Computed values

## Y$_{2}$Cu$_{2}$Sn in Cmmm, #65
MS2 results
mean atomic volume: 21.1 Å^3/atom

## La$_{3}$Ir$_{2}$Zn$_{3}$ in Cmcm, #63
r2SCAN meta-GGA results
mean atomic volume: 22.7 Å^3/atom

## Ti$_{2}$V(PO$_{4}$)$_{3}$ in R3c, #161
r²SCAN+U results
mean atomic volume: 12.3 Å^3/atom

## cotunnite-type BaH$_{2}$
optB86b-vdW results
mean atomic volume: 18.0 Å^3/atom
measured: volume 18.54 Å³/atom (diffraction)

## Co$_{3}$InSn$_{2}$ in P6/mmm, #191
r²SCAN+rVV10 results
mean atomic volume: 16.9 Å^3/atom

## Ag2TeS2 in C2/m
r²SCAN+rVV10 results
mean atomic volume: 21.7 Å^3/atom

## ZrNbC$_{2}$ in R$\bar{3}$m, #166
r2SCAN meta-GGA results
mean atomic volume: 12.1 Å^3/atom

## ordered Mg$_{0.5}$Zn$_{0.5}$SiP$_{2}$ in I$\bar{4}$, #82
r2SCAN meta-GGA results
mean atomic volume: 19.9 Å^3/atom

## Sn$_{2}$P$_{2}$Se$_{6}$ in P2$_{1}$/c, #14
r²SCAN+rVV10 results
mean atomic volume: 25.8 Å^3/atom
measured: volume 25.23 Å³/atom (diffraction)

## ZrPdSb in Pnma
r2SCAN meta-GGA results
mean atomic volume: 19.7 Å^3/atom
measured: volume 19.17 Å³/atom (diffraction)

## IrTe$_{6}$Cl$_{3}$ in R$\bar{3}$c, #167
HSE06+D3 results
mean atomic volume: 27.4 Å^3/atom

## CoO2 in C2/m
r²SCAN+U results
mean atomic volume: 10.5 Å^3/atom
measured: CoO2 (Cm): volume 10.12 Å³/atom (diffraction)